Calculated properties

Crystal  Symmetry  Case  lab value  Functional  Remark  Result
cesium strontium trifluoride  Pm-3m  in the unit cell of CsHgF₃  -  DFT-PBE  without LO-TO splitting  highest-frequency Γ mode without LO–TO splitting 408 cm-1
Ga₅AlP₆  Cm  biaxially strained by +1.5% in the (001) plane  -  DFT (r2SCAN)  -  calculated band gap 1.61 eV
Mg₂ZnO₃  P-3m1  -  -  GW (G0W0@PBE)  -  calculated band gap 4.86 eV
chalcopyrite cadmium tin diarsenide  I-42d  -  -  PET-OMat-S (machine-learned potential)  -  atomic volume 29.6 Å³ per atom
LaSO  Cmce  -1.5% biaxial strain in the (001) plane  -  PET-OMAD-S (machine-learned potential)  -  strain energy 3.433 meV per atom; mean in-plane stress σ∥ (positive = tensile) -1.746 GPa
cubic double perovskite strontium zinc tungstate  -  -  a = 7.956 Å (diffraction)  DFT (r2SCAN)  -  crystal density 6.846 g/cc; average distance from each atom to its closest neighbor 2.112 Å; a 7.963 Å; mean distance between the zinc site and the 6 closest atoms 2.063 Å
InGa2P3  P63mc  -  -  DFT-PBE  -  Debye temperature ΘD from the average sound velocity 365.7 K
Sc₅In₂N₇  I4/mmm  -  -  DFT (r2SCAN)  -  calculated direct band gap 0.610 eV
CuAu-ordered Ga₂AsSb  P-4m2  uniaxially strained by -1% along [001]  unstrained GaAs0.5Sb0.5 (alloy, F-43m): band gap 0.81 eV  DFT (r2SCAN)  doubtful: the gap is so narrow that the bands may be crossed or inverted  calculated direct band gap 0.046 eV
Hf2GeSiO8  I-4  -  -  MS2  -  harmonic mean of the directional hole effective masses 1.454 m_0
3R-tungsten(IV) sulfide  R3m  (10-10) in-plane biaxial strain of +2%, no out-of-plane cell relaxation  WS2 (P63/mmc): highest zone-centre phonon 438 cm⁻¹ (at 300 K, by infrared reflectance, on a pressed pellet)  PBE+D3(BJ)  without LO-TO splitting  highest-frequency Γ mode without LO–TO splitting 426 cm-1
SnMgS₂  I4mm  -  -  PBE+D3(BJ)  -  harmonic mean of the directional hole effective masses 0.338 m_0; Voigt–Reuss–Hill shear modulus 19.65 GPa; Hill Young's modulus EH 52.76 GPa; VRH Poisson's ratio 0.343
In₃GaTeSe₃  P3m1  biaxially strained by +1.2% in the (0001) plane  -  PBE+D3(BJ)  -  a 4.098 Å; lattice parameter c 16.44 Å; crystal density 5.407 g/cc; average distance from each atom to its closest neighbor 2.665 Å; min. Te–1NN distance 2.688 Å; maximum first-shell bond length around tellurium 2.688 Å
SrCo₂O₃  Cmmm  ferromagnetic  -  PW91+U  -  magnetic moment 0.91 Bohr magnetons per atom
Na6MnCl8  Fm-3m  +3% uniaxial strain along [110]  -  DFT-PBEsol  doubtful  conduction-band effective mass 6.83 m_0
GeZrO₄  P2₁/m  uniaxially strained by +2% along [010]  -  TPSS  -  calculated direct band gap 4.083 eV
Ti₂Ni₂GeSi₃  Pm  biaxially strained by +3% in the (001) plane  -  PET-OMat-S (machine-learned potential)  -  strain energy 12.73 meV per atom; mean in-plane stress σ∥ (positive = tensile) 4.499 GPa
InS  I4/mcm  +0.75% uniaxial strain along [110]  -  DFT (r2SCAN)  -  strain energy 0.118 meV per atom; uniaxial stress (tension positive) 0.232 GPa
AgCuIn₂  Pmm2  at p = 4 GPa  -  MACE-MPA-0 (machine-learned potential)  -  atomic volume 18.9 Å³ per atom
In₂GaAlSbAs₃  Cm  uniaxially strained by -1.5% along [100]  -  DFT-PBEsol  -  strain energy 1.895 meV per atom; uniaxial stress (tension positive) -1.405 GPa
MnFe2Pt3  P4/mmm  -  -  PET-OMat-S (machine-learned potential)  -  compression modulus 188 GPa
PtZnGe₂  P-3m1  -  -  SevenNet-0 (machine-learned potential)  -  lowest zone-centre optic mode frequency (negative when imaginary) -49.10 cm-1
Pb₂TiSnO₆  P4/mmm  -  -  MACE-MPA-0+D3(BJ) (machine-learned potential)  -  formation energy -2.04 eV per atom
vanadium(V) sulfide  Cmmm  at p = 1 GPa  -  DFT-PBE  -  density of states within about 0.2 eV of the Fermi energy 0.516 states/eV per atom; spin polarization near the Fermi level 15.86 %; maximum local spin moment 0.610 Bohr magnetons
CdPbO₂  P4mm  -  -  hybrid DFT (HSE06)  doubtful: the step to a band edge, which was taken from another method's bands, may not hold here  calculated direct band gap 1.233 eV
orthorhombic-I ZrO2  Pbca  -  ZrO2 (P21/c): volume 11.74 Å³/atom (diffraction)  DFT-PBEsol  -  atomic volume 11.7 Å³ per atom
KRbSn2O3  R-3m  +1.6% biaxial strain in the (0001) plane  -  HSE06@PBE  -  calculated band gap 1.64 eV
CoNi₃Si₈  Cmmm  uniaxially strained by +1.6% along [010]  -  DFT-PBEsol  -  density of states within about 0.4 eV of the Fermi energy 0.197 states/eV per atom; strain energy 1.485 meV per atom; uniaxial stress (tension positive) 2.203 GPa
YSc₂P₃  P4/mmm  -  -  PET-MAD-S 1.6 (machine-learned potential)  -  c44 56.71 GPa; VRH Poisson's ratio 0.199; aggregate compressional wave velocity VP 7.027 km s⁻¹; transverse wave speed cT in a polycrystalline solid 4.309 km s⁻¹; Debye temperature ΘD from the average sound velocity 519.1 K
copper manganese tin selenide  Pmm2  -  -  CHGNet 0.3.0 (machine-learned potential)  -  atomic volume 24.1 Å³ per atom
CdSnAl₄O₈  F-43m  -  -  DFT-PBE  -  crystal density 4.897 g/cc; average distance from each atom to its closest neighbor 2.006 Å; a 8.588 Å; mean distance between the tin site and the 4 closest atoms 2.198 Å
W₂PtNi  Pmmm  -  -  DFT (r2SCAN)  -  formation energy -0.03 eV per atom